Calculated properties

formula, symmetry, system, experiment, theory, remark, result
Co₄NiSi₁₀, C2/m, under uniaxial strain of +1.6% in the [001] direction, -, r2SCAN, -, calculated band gap 0.00 eV
NbMo2S3Se3, -, sheet, -, PBE, -, lattice constant a 3.322 Å; lattice constant b 17.20 Å; mean distance to the nearest neighbour 2.462 Å; height between the outermost atoms 3.491 Å; shortest distance from S to its first shell of neighbours 2.399 Å; longest distance from S to its first shell of neighbours 2.467 Å
SiGe₂N₄, P2₁/m, "biaxially strained by +3% in the (010) plane, cell otherwise fixed", -, LDA, -, calculated smallest direct gap 2.268 eV
rock salt tin monotelluride, -, -, "band gap 0.18 eV (NaCl type, at L)", PBE0, "doubtful: the run may have ended in a false, metastable or unconverged electronic or spin state", calculated smallest direct gap 0.511 eV
Nb₃WNi₄Si₄, Pm, -, -, PBEsol, -, density 8.602 g/cm³; mean distance to the nearest neighbour 2.383 Å; lattice constant a 6.146 Å; lattice constant b 3.631 Å; lattice constant c 7.005 Å; β of the conventional cell 90.59 °
Zn2Sn2P3As, C2, -1% biaxial strain in the (010) plane, -, PBEsol+U, -, calculated band gap 0.76 eV
D019 trititanium aluminide, -, applied [0001]–[11̄00] shear of +1.2%, -, PBEsol, -, energy relative to the unstrained cell 0.448 meV/atom; shear stress 0.754 GPa
Ca₂ZrTiO₆, I4/m, -, -, GW (G0W0 from PBE), -, calculated smallest direct gap 4.504 eV
LiSbTi₂S₆, R3, -, -, SevenNet-l3i5 (machine-learned potential), -, shear modulus (Hill average) 18.18 GPa; Young's modulus (Hill average) 48.60 GPa; elastic constant C11 89.30 GPa; elastic constant C12 39.52 GPa; elastic constant C13 32.06 GPa; elastic constant C33 67.35 GPa
rock salt scandium monoarsenide, Fm3̄m, -, volume 20.39 Å³/atom (diffraction), PBE, -, volume 20.6 Å³/atom
MnFe₂Ni₉, P4/mmm, biaxially strained by -1% in the (001) plane, -, PBEsol, -, net magnetic moment 1.18 μB/atom
VNbO₄, P4̄2₁m, ferromagnetic (100) sheets with alternating magnetization, -, PBEsol, -, volume 10.8 Å³/atom
Pb4SSe3, P4/mmm, -, -, HSE06, -, calculated band gap 0.51 eV
Mg₂SnSiN₄, I4̄, "biaxially strained by +2% in the (001) plane, cell otherwise fixed", -, PBEsol, -, "hole mass (harmonic mean over directions) 1.043 m_e; energy relative to the unstrained cell 9.306 meV/atom; mean in-plane stress, positive in tension 6.051 GPa"
Cu2CdSnO4, C2/m, -0.75% biaxial strain in the (001) plane, -, r2SCAN, -, "energy relative to the unstrained cell 1.256 meV/atom; mean in-plane stress, positive in tension -1.744 GPa"
ZrVC₂, R3̄m, -, -, LDA, -, density of states within about 0.2 eV of the Fermi level 0.423 states/eV per atom; mean Fermi velocity 4.161 10⁵ m/s
La₂Se₂HI, Pmm2, "biaxially strained by +2% in the (100) plane, cell otherwise fixed", -, r2SCAN, -, calculated smallest direct gap 0.866 eV
AgTaO3, Pm-3m, +1.5% biaxial strain in the (001) plane, -, HSEsol, -, calculated smallest direct gap 3.454 eV
zinc-blende ZnS, F-43m, at 3 GPa, "ZnS (β, F-43m) at ambient pressure: band gap 3.6 eV (0 K)", HSE06@PBE, -, calculated band gap 3.34 eV
Fe2CoPt, R3m, -, -, r2SCAN, -, density of states within about 0.2 eV of the Fermi level 0.534 states/eV per atom; mean Fermi velocity 4.605 10⁵ m/s; spin polarisation near the Fermi level -43.19 %; largest spin moment on one atom 3.044 μB
thallous iodide, Fm3̄m, -, "TlI (Cmcm): static permittivity 20.4 (temperature doubtful, printed as about 20 K)", r2SCAN, -, static dielectric constant 16.8
Pb2ZrTiO6, P4/mmm, -, -, MACE-MPA-0+D3(BJ) (machine-learned potential), -, formation energy -2.53 eV/atom
germanium oxide, Pccn, -, -, r2SCAN, -, mean electron effective mass 0.40 m_e
MoSnS₄, P3̄m1, -, -, LDA, -, density of states within about 0.2 eV of the Fermi level 0.233 states/eV per atom
Hf₈Al₄CN₃, P3̄m1, -, -, PBE, -, calculated band gap 0.00 eV
TiVO4, I41md, +2.25% biaxial strain in the (001) plane, -, PBEsol, -, lattice constant a 6.589 Å; lattice constant c 5.712 Å; density 4.362 g/cm³; mean distance to the nearest neighbour 1.860 Å; shortest distance from O to its first shell of neighbours 1.847 Å; longest distance from O to its first shell of neighbours 2.047 Å
In₂Ga₅AlN₈, Cm, biaxially strained by +4.5% in the (100) plane, -, PBEsol, -, longest distance from N to its first shell of neighbours 2.193 Å; strain normal to the (100) plane -2.554 %
NbWMo2S8, P-6m2, -, -, GFN1-xTB (tight binding), -, density of states within about 0.4 eV of the Fermi level 0.249 states/eV per atom
AgGaOS, Pmm2, biaxially strained by -2.4% in the (010) plane, -, PBEsol, -, "density of states within about 0.2 eV of the Fermi level 0.127 states/eV per atom; energy relative to the unstrained cell 10.24 meV/atom; mean in-plane stress, positive in tension -3.918 GPa"
Li₆CSe, P6̄m2, -, -, MACE-MPA-0 (machine-learned potential), -, formation energy -0.26 eV/atom
Ti₂CSe₂, I4/mmm, at 6 gigapascals, -, r2SCAN+D3(BJ), -, volume 17.0 Å³/atom
CoAlNi₂, R3m, -, -, EAM (force field), doubtful: it relaxed to a cell whose proportions differ from the given one's by over 8%, volume 12.1 Å³/atom